Calculations on hexagonal Mg6AuBi2 (P-62m) with PBEsol yield a mean atomic volume of 23.1 Å3/atom.
Calculations on orthorhombic V8Au2AlSiB4 (Imm2) with MACE-MPA-0 (machine-learned potential) yield a mean atomic volume of 12.7 Å3/atom.
Calculations on tetragonal MgY2Sc (P4mm) with r²SCAN yield a mean atomic volume of 28.5 Å3/atom.
With r2SCAN+rVV10, we obtain for tetragonal Ni2AuIn2 (P4/mbm) a mean atomic volume of 15.7 Å3/atom.
With PBEsol, we obtain for orthorhombic gadolinium(III) telluride (Pnma) a mean atomic volume of 29.6 Å3/atom.
Calculations on tetragonal W4Mo (I4/m) with PBEsol yield a mean atomic volume of 15.6 Å3/atom.
Calculations on rhombohedral LaAuS2 (R-3m) with PET-OMAD-S (machine-learned potential) yield a mean atomic volume of 30.5 Å3/atom.
With r²SCAN, we obtain for orthorhombic Sc4InAl (Amm2) a mean atomic volume of 22.2 Å3/atom.
With SevenNet-0 (machine-learned potential), we obtain for tetragonal V2Ir3Al (P4/mmm) a mean atomic volume of 13.9 Å3/atom.
Calculations on trigonal Mg3Zn5CdSe9 (P31m) with r²SCAN yield a mean atomic volume of 24.5 Å3/atom.
With r²SCAN, we obtain for monoclinic Ba2SnGeO6 (P21) a mean atomic volume of 17.8 Å3/atom.
Calculations on tetragonal Mg4GaSn (P4/mmm) with r2SCAN+D3(BJ)-ATM yield a mean atomic volume of 23.7 Å3/atom.
With PBEsol, we obtain for tetragonal TaTiRu4Rh2Al4 (I4mm) a mean atomic volume of 13.9 Å3/atom.
Calculations on tetragonal CuHfP2 (P4/nmm) with r²SCAN yield a mean atomic volume of 14.8 Å3/atom.
Calculations on ZrRuCo4 (F-43m) with r²SCAN yield a mean atomic volume of 12.9 Å3/atom.
With SevenNet-0 (machine-learned potential), we obtain for A15 V3As (Pm-3n) a mean atomic volume of 13.4 Å3/atom.
Calculations on monoclinic Sc3Bi2Te (C2/c) with MACE-MPA-0 (machine-learned potential) yield a mean atomic volume of 26.8 Å3/atom.
Calculations on tetragonal BaPb3Se4 (P4/mmm) with r²SCAN yield a mean atomic volume of 31.4 Å3/atom.
As measured, PbSe (Fm-3m) has a volume of 28.71 Å³/atom (diffraction). Calculations on orthorhombic lead selenide (Cmcm) with PBEsol yield a mean atomic volume of 28.7 Å3/atom.
Calculations on tetragonal Fe4GaSn2Ge (I4mm) with PBEsol yield a mean atomic volume of 13.1 Å3/atom.
Calculations on orthorhombic YB2C (Pbam) with r²SCAN yield a mean atomic volume of 10.8 Å3/atom.
With r2SCAN+D3(BJ), we obtain for triclinic HfTiZr2Se2Te6 (P1) a mean atomic volume of 28.7 Å3/atom.
Calculations on ZrPt6Ag (P4/mmm) with r²SCAN yield a mean atomic volume of 16.0 Å3/atom.
Calculations on tetragonal Ba3Mg2 (P4/mmm) with r2SCAN+SOC yield a mean atomic volume of 47.0 Å3/atom.